Computed values

PBE+D3(BJ) run on ordered SnSe1.25S0.75 [Cm, monoclinic], +1.5% [001] uniaxial strain finished: theoretical smallest direct gap = 0.866 eV
PBE run on Sr2TiSnO6 [Fm-3m, cubic], lattice parameters set to Ba2TiSnO6 values finished: theoretical smallest direct gap = 2.998 eV
GW (G0W0@PBE) run on WSSe [P-3m1], +4.5% shear strain between [1-100] and [11-20] finished: theoretical smallest direct gap = 2.161 eV; vs experiment: WSSe (alloy, P63/mmc): optical gap = 1.77 eV (1 layer, micro-photoluminescence peak)
PBE0 run on chalcopyrite CuGaSe2 finished: theoretical smallest direct gap = 1.970 eV; vs experiment: band gap = 1.73 eV (chalcopyrite, low temperature)
r2SCAN run on RbGeBr3 [Pm-3m, cubic], at a pressure of 2 GPa finished: theoretical smallest direct gap = 0.199 eV
PBE0 run on hexagonal CdTe, [0001], [1-100] shear strain component = +2.25% finished: theoretical smallest direct gap = 1.938 eV; vs experiment: CdTe (P63mc): band gap = 1.47 eV (film, UV-Vis absorption)
LAK run on SnCdSTe [R3m, rhombohedral], lattice parameters set to SnGeSTe values (remark: doubtful: the gap is so narrow that the bands may be crossed or inverted) finished: theoretical smallest direct gap = 1.142 eV
HSE06 run on W2MoSi6 [C222, orthorhombic], [001], [010] shear strain component = +4.5% finished: theoretical smallest direct gap = 1.076 eV
MS2 run on Bi2Te3 [R-3m, rhombohedral] finished: theoretical smallest direct gap = 0.252 eV; vs experiment: smallest direct gap = 0.18 eV
GFN1-xTB (tight binding) run on ordered Ge0.125Si0.875 [I-42m, tetragonal] finished: theoretical smallest direct gap = 0.488 eV
PBE+D3(BJ) run on Mo2SSe2Te [P3m1, trigonal] finished: theoretical smallest direct gap = 1.392 eV
PW91+U run on Sr2ZrTiO6 [P4mm, tetragonal] finished: theoretical smallest direct gap = 3.046 eV
PBE0 run on ZrTiCl8 [P2], on the lattice of HfZrCl8 finished: theoretical smallest direct gap = 4.526 eV
HSE06@PBE run on SnPbSSe [Pm] finished: theoretical smallest direct gap = 1.352 eV
LDA run on Ga4AlIn3P8 [R3m, rhombohedral] finished: theoretical smallest direct gap = 0.953 eV
HSE06@PBE run on CdPb3O4 [P4mm, tetragonal] finished: theoretical smallest direct gap = 2.563 eV
PBE0@PBE run on wurtzite MgTe [P6_3mc, hexagonal], +2.4% (0001) biaxial strain finished: theoretical smallest direct gap = 3.661 eV; vs experiment: unstrained MgTe (β, wurtzite, P63mc): band gap = 3.49 eV (direct)
PBE run on ordered Ga0.5Al0.5Sb [Pmc2_1, orthorhombic] finished: theoretical smallest direct gap = 0.353 eV
GW (G0W0@PBE) run on BeSc2P2Te [P-6m2, hexagonal] finished: theoretical smallest direct gap = 2.397 eV
PBE run on PbSiC2 [P3m1, trigonal] finished: theoretical smallest direct gap = 0.310 eV
LDA run on W3MoSe4Te4 [Pmm2, orthorhombic] finished: theoretical smallest direct gap = 0.824 eV
r2SCAN run on Sc3InGa2N6 [P3m1, trigonal], -3.6% (0001) biaxial strain finished: theoretical smallest direct gap = 1.675 eV
HSE06 run on ordered RuGe0.25Si0.75 [R3, rhombohedral] finished: theoretical smallest direct gap = 0.778 eV
HSE06@PBE run on Ag2SnCl6 [Fm-3m, cubic], lattice parameters set to K2SnCl6 values finished: theoretical smallest direct gap = 3.161 eV